Crystal & Symmetry & Functional & Average volume per atom [Å^3/atom] & experimental value \\
\hline
Ga$_2$Sn$_2$S$_5$ & #33 & BLYP & 27.8 & volume = 23.33 Å³/atom (diffraction) \\